Compound	Space group	Case	expt.	Method	Remark	Result
Pb2CdSSe2	P-3m1	-	-	r2SCAN meta-GGA	-	crystal density 7.556 g cm⁻³; average distance from each atom to its closest neighbor 2.924 Å; lattice parameter a 4.204 Å; cell parameter along the c axis 10.29 Å; average distance from the Cd site to its 6 nearest neighbors 2.872 Å
Rh₂BaGeAs	No. 42	-	-	LDA (VWN)	-	near-Fermi-level density of states (DOS, window half-width ≈ 0.4 eV) 0.514 states/eV per atom
CBrN	No. 59	external pressure of 6 GPa	CBrN (Pmmn) at ambient pressure: highest zone-centre phonon = 2190 cm⁻¹ (polycrystal, 78 K, Raman)	HSE06+D3	without LO-TO splitting	highest-frequency Γ mode without LO–TO splitting 2349 cm-1
GaIn₂Rh₂Ru	No. 139	-	-	HSE06 hybrid DFT	-	ΔH_f -0.56 eV/atom
CsBaSb	P4/nmm	-	-	DD-RSH-CAM	-	calculated E_gap 1.78 eV
TiHf₂N₂	No. 12	-	-	rev-vdW-DF2	-	near-Fermi-level density of states (DOS, window half-width ≈ 0.4 eV) 0.521 states/eV per atom
AuLiCl₂	No. 122	in the LiAgCl₂ lattice	-	r2SCAN meta-GGA	-	average distance from each atom to its closest neighbor 2.421 Å; average distance from the Au site to its 4 nearest neighbors 2.589 Å
ordered Hg₀.₂₅Mg₀.₇₅S₀.₅Se₀.₅	No. 25	-	-	GGA-PBEsol	-	Debye temperature (elastic) 224.0 K
AlGaBAs₃	No. 44	-	-	HSE06 hybrid DFT	-	mean atomic volume 19.6 Å³/atom
ScGaGe₂O₇	No. 5	-	-	SevenNet-l3i5 (machine-learned potential)	-	ΔH_f -2.10 eV/atom
ordered Hg₀.₅Cd₀.₅Se₀.₇₅Te₀.₂₅	No. 6	-0.75% equibiaxial strain in (100)	-	GGA-PBEsol	without LO-TO splitting	highest-frequency Γ mode without LO–TO splitting 189 cm-1
InRhHf₄	No. 123	+2.4% equibiaxial strain in (001)	-	r2SCAN meta-GGA	-	near-Fermi-level density of states (DOS, window half-width ≈ 0.2 eV) 0.587 states/eV per atom; mean in-plane stress (negative in compression) 2.522 GPa